Computed values

CsYMoWO8 in P3m1 was studied in RPBE, where its formation enthalpy equals -2.48 eV per atom.

BiSbSeTe2 in Pm was studied in GLLB-SC, where its theoretical min. direct gap equals 0.302 eV.

antimony selenide iodide in Pnma (uniaxial strain ε = +0.5% along [100]) was studied in PBE+D3(BJ), where its V/N equals 30.8 Å³/atom. In the lab, unstrained SbSeI (Pnma) shows a volume of 31.15 Å³/atom (diffraction).

Within DFT (r2SCAN), Ti2WHfSi4 in Pm ((010) in-plane biaxial strain of +1%) is found to have a d_max from W to its first coordination shell of 2.718 angstrom and a strain along the (010) plane normal of -0.965 %.

Within DFT (r2SCAN), InHgPt in P3m1 ((0001) in-plane biaxial strain of -3.6%) is found to have a strain along the (0001) plane normal of 5.885 %.

A sheet of WMoSe3Te (+1.5% uniaxial strain in its plane, at right angles to a shortest lattice vector, other dimensions held) was studied in DFT (r2SCAN), where its hole conductivity effective mass (directional harmonic mean) equals 0.530 m₀.

Within DFT (LDA), MoWGe2Si2 in Cmmm is found to have a theoretical band gap E_g of 0.00 eV.

In2Ga3P5 in R3m was studied in DFT-PBEsol, where its effective mass of electrons equals 0.11 m₀.

An isolated sheet of antimony tritelluride (-3% in-plane biaxial strain) was studied in DFT (LDA) (remark: without LO-TO splitting), where its highest optical phonon frequency at Γ equals 190 cm⁻¹.

Within rev-vdW-DF2, Zn3MgTe4 in Amm2 ((001) in-plane biaxial strain of +1.5%) is found to have a theoretical min. direct gap of 1.036 eV. Measurements on unstrained Zn3MgTe4 (alloy, F-43m) find a band gap of 2.4 eV (UV-vis-NIR transmittance).

Within PET-OMat-S (machine-learned potential), Sc2CuGa8 in P4/mmm is found to have a C44 of 34.09 GPa, a polycrystalline Poisson's ratio ν (Hill average) of 0.313, a polycrystalline longitudinal sound velocity of 4.271 km/s, a v_t (polycrystal) of 2.230 km/s and an elastic-constant Debye temperature T_D of 286.8 K.

Within PET-OMat-S (machine-learned potential), AlTi2Hf2N3 in P-3m1 (at 4 GPa) is found to have a V/N of 12.4 Å³/atom.